Simulation summary

Crystal & Space group & System & Functional & Result & experiment \\
\hline
cubic Li2S & - & at 15 GPa & DFT-PBEsol & volume per atom 12 A^3/atom & Li2S (Fm-3m) at ambient pressure: volume 15.62 Å³/atom (diffraction) \\
rock-salt NaF & - & +1% uniaxial strain along [111] & DFT-PBEsol & E_strained − E_unstrained 0.247 meV/atom; uniaxial stress (+ tensile, − compressive) 0.680 GPa & - \\
ordered Ge0.5Si0.5C & P-4m2, No. 115 & - & GW (G₀W₀@PBE) & theoretical band gap Eg 2.2 eV & - \\
wurtzite GeC & P63mc & at 4.5 GPa & GFN1-xTB (tight binding) & hole effective mass (harmonic mean over directions) 0.603 m_0 & - \\